DFT results

When Cd2O5Zn3 in R-3m, no. 166 is calculated with GGA-PBEsol, the formation energy is -1.2 eV/atom.
We ran GGA-PBEsol on Ag3BaZn in I4mm, no. 107 (remark: without LO-TO splitting) and found that its top zone-centre optical mode is 168 cm⁻¹.
We ran SevenNet-l3i5 (machine-learned potential) on AlCa2O6Ta in Fm-3m, no. 225 and found that its polycrystalline P-wave velocity is 7.586 km/s, its isotropic aggregate VS is 4.244 km/s and its θD from the mean sound velocity is 621.2 K.
We ran r²SCAN on Ta5WN6 in P-6 and found that its ρ(300 K) is 46 uOhm cm.
When CuInS4Si in I-4, no. 82 (+1% biaxial strain in the (001) plane, other dimensions held) is calculated with r²SCAN, the average nearest-neighbor distance is 2.215 Å, the distance from copper to the closest atom in its first coordination shell is 2.314 Å and the maximum distance from Cu to its first-shell neighbors is 2.314 Å.
We ran r²SCAN on Al2CrGa2 in Fmmm, no. 69 (remark: doubtful: the cell and its end members may not have kept one structure) and found that its E_mix (ref. CrGa4 and CrAl4, both Im-3m) is -11.95 meV/atom.
When Pd7Zn in Fm-3m, no. 225 is calculated with HSE (remark: doubtful: it includes the strain energy of another functional's geometry), the formation energy is -0.2 eV/atom.
We ran r2SCAN+SOC on F8Li5Y in I-4m2, no. 119 and found that its formation energy is -3.5 eV/atom.
When TaNb2Cr2Mo in Cmmm is calculated with CHGNet 0.3.0 (machine-learned potential) (remark: without LO-TO splitting), the top zone-centre optical mode is 254 cm⁻¹.
When Ba4BiAsO8 in Cmmm (+1.5% uniaxial strain along [100], other dimensions held) is calculated with HISS+SOC, the calculated Eg^dir is 3.465 eV, the strain energy is 2.067 meV/atom and the applied uniaxial stress (σ > 0 for tension) is 2.624 GPa.
When Cd5S4Se in R3m, no. 160 is calculated with B3LYP, the volume per atom is 27 Å³ per atom.
When Cu2InPd2Sn in I4mm, no. 107 is calculated with PET-OMAD-S (machine-learned potential), the bulk modulus K is 121 GPa.
We ran r²SCAN on CrCu2O2 in P-3m1, no. 164 (remark: not the ground state; without LO-TO splitting) and found that its top zone-centre optical mode is 631 cm⁻¹.
We ran PET-OMAD-S (machine-learned potential) on K4Pt2S2TeSe in Cm and found that its volume per atom is 26 Å³ per atom.
We ran GGA-PBEsol on BeCd3S2Te2 in Fmm2, no. 42 and found that its calculated Eg^dir is 0.816 eV.
When CaMnO6Si2 in R-3, no. 148 is calculated with DFT-LDA, the calculated band-gap energy is 1.1 eV.
We ran GGA-PBEsol on Hf2N4Ti3 in P-3m1, no. 164 and found that its calculated band-gap energy is 0.0 eV.
When delafossite CoO2Pd is calculated with PET-OMat-S (machine-learned potential), the volume per atom is 11 Å³ per atom.
We ran GGA-PBEsol on Au4In3Zn in P4/mmm, no. 123 (remark: without LO-TO splitting) and found that its top zone-centre optical mode is 145 cm⁻¹.
When Sb2Se2Te in R-3m, no. 166 (+3% shear strain between [11-20] and [0001]) is calculated with r2SCAN+rVV10, the calculated Eg^dir is 0.526 eV.
We ran HSE on CrNb5 in Cmmm, no. 65 and found that its D(E) averaged from about 0.2 eV below to about 0.2 eV above EF is 0.943 states/eV per atom.
Experiment gives PdTe2 (P-3m1) a volume of 23.90 Å³/atom (113 K, diffraction). When palladium ditelluride in Pnnm, no. 58 is calculated with r²SCAN, the volume per atom is 26 Å³ per atom.
We ran GGA-PBEsol on MoPtZr2 in Fm-3m, no. 225 and found that its volume per atom is 18 Å³ per atom.
We ran rev-vdW-DF2 on AsBiTe in C2/m, no. 12 (at 1 GPa) and found that its volume per atom is 32 Å³ per atom.